Calculated properties

Task: estimate the HSE06 hybrid DFT result for a neutral Se vacancy (site 1 of 5) in SSe$_{7}$Zn$_{8}$ (space group P1, triclinic) (32-atom supercell).
Answer: theoretical widest gap near the Fermi level 2.668 eV and theoretical gap between filled and empty levels 2.668 eV

Q: What does HSE06 hybrid DFT give for a neutral F interstitial in FrAgGeF6 (space group P312) (27-atom cell)?
A: The theoretical widest gap near the Fermi level is 3.685 eV, the theoretical gap between filled and empty levels is 1.553 eV, the net spin moment of the cell is 1 μB and the largest spin moment on one atom is 0.315 μB.

Q: What does SevenNet-0 (machine-learned potential) give for a neutral La vacancy (next to 4 La and 12 Rh) in SrLa3Rh8 (space group R3m) (36-atom cell, from the pure elements)?
A: The formation energy is 2.31 eV.

Q: What does r2SCAN meta-GGA give for CaCdCs$_{2}$I$_{6}$ (space group P$\bar{3}$m1, trigonal)?
A: The formation energy is -1.66 eV per atom.

Q: What does r2SCAN meta-GGA give for Cd at the Au position in Au$_{2}$K$_{3}$NaSb$_{2}$ (space group Pm, monoclinic) (site fraction 1/8)?
A: The lattice constant a is 6.243 Å, the lattice constant b is 6.310 Å, the lattice constant c is 6.762 Å, the mean distance from the doped site to its 2 nearest neighbours is 2.741 Å and the change in volume per atom is 0.618 %.

Task: estimate the r2SCAN meta-GGA result for Li substituting for Cd (site 2 of 3) in Cd3HgS4 (space group Pm) (1 in 12).
Answer: lattice constant a 6.783 Å, lattice constant b 4.138 Å, lattice constant c 7.173 Å, mean distance from the doped site to its 4 nearest neighbours 2.437 Å and change in volume per atom -1.523 %

Task: estimate the HISS result for the (110) surface of ScSbSe (space group P4/nmm) (5.4 Å film) (remark: doubtful).
Answer: work function 3.30 eV

Q: What does r2SCAN meta-GGA give for BeCd$_{3}$Te$_{4}$ (space group P$\bar{4}$3m, cubic)?
A: The shear modulus (Hill average) is 18.06 GPa, the Young's modulus (Hill average) is 47.73 GPa, the elastic constant C11 is 60.33 GPa, the elastic constant C12 is 36.80 GPa, the elastic constant C44 is 24.06 GPa and the Poisson's ratio (Hill average) is 0.322.

Q: What does HSE06 hybrid DFT give for YLuH2O2S2 (space group Pm)?
A: The theoretical band gap is 3.76 eV.

Task: estimate the rVV10 result for S at the I position in bismuth selenide iodide (space group P2$_{1}$/m, monoclinic) (site fraction 1/8).
Answer: theoretical widest gap near the Fermi level 1.055 eV and theoretical gap between filled and empty levels 0.000 eV
Experiment gives BiSeI (Pnma) an optical gap of 1.29 eV (roughly, at an unstated temperature, by diffuse reflectance, on a single crystal).

Task: estimate the OFR2 result for a neutral Mg vacancy (site 1 of 3) in Al$_{2}$Mg$_{6}$Sr (space group P4/mmm, tetragonal) (72-atom supercell, elemental reference states) (remark: doubtful: it includes the strain energy of another functional's geometry).
Answer: formation energy 1.00 eV

Q: What does HSE06 hybrid DFT give for Cu$_{6}$PdPt$_{5}$ (001) (space group P2/m, monoclinic) (d$_{slab}$ = 19.5 Å)?
A: The theoretical band gap is 0.00 eV.